First-principles data

trigonal Mg2SiS4 (space group P-3m1, trigonal) by SCAN (remark: doubtful: it includes the strain energy of another functional's geometry) -> energy of formation -1.33 eV/atom
triclinic C6H10Cl4N4Pd (space group P-1, triclinic) by HSE06+D3(BJ) (remark: doubtful) -> hole mass (harmonic mean over directions) 4.239 m_e
monoclinic SbAlO3 (space group Cm, monoclinic) by r²SCAN -> hole mass (harmonic mean over directions) 0.975 m_e, median energy of the optical transitions 7.405 eV
monoclinic Fe2PdMn6 (space group C2/m, monoclinic), +0.8% (001) biaxial strain by r²SCAN (remark: not the ground state; doubtful) -> density of states within about 0.2 eV of the Fermi level 0.848 states/eV per atom, spin polarisation near the Fermi level -2.14 %, largest spin moment on one atom 3.139 μB
tetragonal VAu7 (space group I4/mmm, tetragonal) by GGA-PBEsol -> density of states within about 0.2 eV of the Fermi level 0.617 states/eV per atom, spin polarisation near the Fermi level 51.11 %, largest spin moment on one atom 2.129 μB
tetragonal Fe3B (space group I-42m, tetragonal) by PBEsol+DMFT -> theoretical band gap 0.00 eV
CsSbH (space group C2/m) by GGA-PBEsol (remark: doubtful: the gap is so narrow that the bands may be inverted) -> hole mass (harmonic mean over directions) 0.366 m_e
hexagonal ScPd6In2 (space group P-62m, hexagonal) by r²SCAN+rVV10 -> energy of formation -0.62 eV/atom
tetragonal Ca3LaPd4 (space group P4/mmm, tetragonal) by WC -> density of states within about 0.2 eV of the Fermi level 0.357 states/eV per atom
orthorhombic Mn3Sn2 (space group Pnma, orthorhombic) by BLYP -> density of states within about 0.4 eV of the Fermi level 0.911 states/eV per atom, spin polarisation near the Fermi level -10.63 %, largest spin moment on one atom 2.458 μB; vs measured: ordered moment = 3 μB (powder, for Mn, neutron diffraction at low temperature)
Co2NiAl3 (space group P4/mmm) by PET-OMat-S (machine-learned potential) -> energy of formation -0.61 eV/atom
tetragonal MgNbPt2 (space group P4/mmm, tetragonal) by TPSS -> volume 16.0 Å³/atom
Pd4PtSe (space group C2/m), on the lattice of Pd4PtTe by GGA-PBEsol -> density of states within about 0.2 eV of the Fermi level 1.190 states/eV per atom
monoclinic TiSi3O8 (space group P2/m, monoclinic) by r²SCAN -> density 4.265 g/cm³, mean distance to the nearest neighbour 1.796 Å, lattice constant a 4.285 Å, lattice constant b 2.732 Å, lattice constant c 8.651 Å, β of the conventional cell 90.11 °
triclinic AgHg2InSe2S2 (space group P1, triclinic) by GGA-PBEsol -> energy relative to the Fmm2 order -0.651 meV/atom
SnGeSe2 (space group Pmn21), -0.5% uniaxial strain along [100] by r²SCAN+rVV10 -> lattice constant a 3.944 Å, lattice constant b 11.23 Å, lattice constant c 4.595 Å, density 5.702 g/cm³, mean distance to the nearest neighbour 2.651 Å, shortest distance from Sn to its first shell of neighbours 2.745 Å